| Formula | Case | observed | Theory | Remark | Computed widest gap near the Fermi level [eV] | Computed gap between filled and empty levels [eV] | Net spin moment of the cell [μB] | Largest spin moment on one atom [μB] |
|---|---|---|---|---|---|---|---|---|
| wolframite-type nickel molybdate | Ir(Ni), sublattice concentration 1/4 | undoped NiMoO4 (P2/c): band gap 1.7 eV (polycrystal, 295 K, optical reflectance edge) | SCAN0 | not the ground state | 1.087 | 0.000 | 5 | 1.751 |